DFT results

We ran r2SCAN+D3(BJ) on VWS₃Se [#156] (at the lattice parameters of TaWS₃Se) and found that its magnetic moment per atom is 0.16 Bohr magnetons per atom. We ran SCAN+rVV10 on Sn₃Te₂I₂ [#12] (remark: doubtful: it includes the strain energy of another functional's geometry) and found that its E_form is -0.41 eV per atom. When Cd2MnI2Cl4 [C2/m] is calculated with LDA (VWN), the largest on-site spin moment is 4.408 Bohr magnetons. We ran r2SCAN meta-GGA on La₂AlCd [#123] (at the lattice parameters of La₂InCd) (remark: without LO-TO splitting) and found that its highest phonon wavenumber at q = 0 (without LO–TO splitting) is 186 cm^-1. When InGa₃N₄ [#160] (shear strain of +1.5% between the [11̄00] and [112̄0] directions) is calculated with HSE06 hybrid DFT (remark: without LO-TO splitting), the highest phonon wavenumber at q = 0 (without LO–TO splitting) is 739 cm^-1. Measurements on unstrained ZnS (F-43m) find a volume of 19.78 Å³/atom (diffraction). When cubic ZnS ((110) plane strained biaxially by +1.6%) is calculated with r2SCAN meta-GGA, the mean atomic volume is 20.0 Å^3/atom. We ran HSE06 hybrid DFT on HfPt5 [Cmmm] (remark: without LO-TO splitting) and found that its highest phonon wavenumber at q = 0 (without LO–TO splitting) is 176 cm^-1. We ran AM05 on Sr₂Ni₃AuZn₄ [#38] and found that its E_form is -0.19 eV per atom. When Fr₂Li₂Hg₂TeSe₃ [#5] is calculated with vdW-DF-cx (remark: doubtful: it includes the strain energy of another functional's geometry), the energy of mixing ΔE_mix (reference states: FrLiHgSe₂ and FrLiHgTe₂, both in space group I4̄m2) is 6.606 meV per atom. When InSnSb2 [R-3m] is calculated with DFT (PBEsol) (remark: without LO-TO splitting), the highest phonon wavenumber at q = 0 (without LO–TO splitting) is 121 cm^-1. We ran DFT-LDA on Ti₃Se [#167] and found that its mean atomic volume is 17.6 Å^3/atom. Measurements on AgInSe2 (I-42d) find a highest zone-centre phonon of 219 cm⁻¹ (single crystal, polarised far-infrared reflectivity at room temperature). When CuAu-ordered AgInSe₂ is calculated with r2SCAN meta-GGA (remark: without LO-TO splitting), the highest phonon wavenumber at q = 0 (without LO–TO splitting) is 209 cm^-1. We ran r2SCAN meta-GGA on BaAuGe3 [I4mm] and found that its ρph(300 K) in the ab plane is 15.12 micro-ohm cm, its phonon-limited electrical resistivity ρc at 300 K is 77.08 micro-ohm cm, its dimensionless electron–phonon coupling λel-ph is 0.405 and its electronic mean free path at T = 300 K is 10.09 nm. When Rh₅Zn [#65] is calculated with r2SCAN+SOC, the E_form is -0.08 eV per atom. We ran r2SCAN meta-GGA on B2AsSb [P-4m2] (+3% shear strain between [100] and [001]) and found that its mean nearest-neighbour distance is 2.134 Å, its shortest As–neighbor distance in the first coordination shell is 2.098 Å and its longest As–X distance (X = first-shell neighbor) is 2.141 Å. Experimentally, Ir (Fm-3m) has a product of resistivity and mean free path of 3.8 10⁻¹⁶ Ω m² (film, 295 K, by Fuchs' model, Fuchs-Sondheimer fit of resistivity against thickness). When fcc Ir (uniaxially strained by -0.8% along [110]) is calculated with rMS-RPBEl, the density of states within about 0.2 eV of the Fermi energy is 0.862 states/eV per atom, the average vF is 8.206 10⁵ m/s, the Drude plasma energy ħω_p averaged over directions is 10.80 eV, the direction-averaged ρλ is 3.716 10⁻¹⁶ Ω m², the energy relative to the unstrained structure is 1.896 meV per atom and the tension-positive uniaxial stress is -5.477 GPa. We ran r2SCAN meta-GGA on InAlAsSb [#25] and found that its calculated Eg (direct) is 0.606 eV. We ran DFT (PBEsol) on Cs₃AgTe [#176] (uniaxially strained by -1.5% along [0001]) (remark: without LO-TO splitting) and found that its highest phonon wavenumber at q = 0 (without LO–TO splitting) is 173 cm^-1. We ran DFT-LDA on KSr₂O₆I [#148] ((112̄0) plane strained biaxially by -1.5%) (remark: doubtful: the cells may differ in a second way, such as a distortion that only some of them made, so their differences needn't come from the stated change) and found that its energy relative to the unstrained structure is 1.384 meV per atom and its mean in-plane normal stress in the tension-positive convention is -1.623 GPa. When Re₃S₅Te [#8] is calculated with r2SCAN+D3(BJ), the E_form is -0.37 eV per atom. When Ca₂CuO₃ [#71] is calculated with PBEsol+DMFT, the maximum dynamically screened moment of a d shell in the paramagnetic state is 0.750 Bohr magnetons and the highest instantaneous on-site magnetic moment of the d electrons is 0.905 Bohr magnetons. We ran r2SCAN meta-GGA on GeSi₃ [#115] ((001) plane strained biaxially by -0.75%) and found that its cell length a is 3.855 Å, its unit-cell edge length c is 5.515 Å, its ρ is 3.179 g/cm3, its mean nearest-neighbour distance is 2.362 Å, its shortest Si–neighbor distance in the first coordination shell is 2.354 Å and its longest Si–X distance (X = first-shell neighbor) is 2.386 Å. When Mg₂AlSi [#38] (at the lattice parameters of Mg₂GaSi) is calculated with DFT (PBEsol), the density of states within about 0.2 eV of the Fermi energy is 0.260 states/eV per atom, the average vF is 7.962 10⁵ m/s, the Drude plasma energy ħω_p averaged over directions is 5.128 eV and the direction-averaged ρλ is 17.16 10⁻¹⁶ Ω m². We ran MACE-MPA-0 (machine-learned potential) on Ni2CoIn3 [Cmmm] and found that its incompressibility is 90 GPa. When chalcopyrite CdGeP₂ ((001) plane strained biaxially by +0.5%) is calculated with HSE06 hybrid DFT, the strain perpendicular to the (001) plane is -0.571 %. When Rb2CuBi [Cmcm] is calculated with HSE06 hybrid DFT, the calculated VBM–CBM gap is 1.14 eV. When K₆H₄IBr [#12] is calculated with r2SCAN meta-GGA, the ρ is 2.143 g/cm3, the mean nearest-neighbour distance is 2.971 Å, the cell length a is 22.54 Å, the unit-cell parameter b is 4.329 Å, the unit-cell edge length c is 7.495 Å and the conventional unit cell angle β is 109.3 degrees. We ran PET-MAD-S 1.6 (machine-learned potential) on AuCoO₂ [#194] and found that its lowest Γ-point phonon frequency excluding acoustic modes (imaginary reported as negative) is 61.67 cm^-1. We ran DFT-LDA on La7In [Fm-3m] (+4.5% uniaxial strain along [110]) and found that its density of states within about 0.2 eV of the Fermi energy is 1.306 states/eV per atom. In the lab, unstrained CaZn2P2 (CaAl2Si2 type, P-3m1) shows a = 4.038, c = 6.836 Å (X-ray diffraction). We ran DFT (PBEsol) on CaZn₂P₂ [#164] ((0001) plane strained biaxially by -1.5%) and found that its cell length a is 3.927 Å, its unit-cell edge length c is 6.790 Å, its ρ is 4.264 g/cm3, its mean nearest-neighbour distance is 2.481 Å, its shortest Zn–neighbor distance in the first coordination shell is 2.381 Å and its longest Zn–X distance (X = first-shell neighbor) is 2.511 Å. When Zr4NiPd [P4/mmm] is calculated with DFT (PBEsol), the lowest Γ-point phonon frequency excluding acoustic modes (imaginary reported as negative) is 71.70 cm^-1. We ran N12 on chalcopyrite ZnSnP₂ [#122] and found that its mean atomic volume is 22.1 Å^3/atom.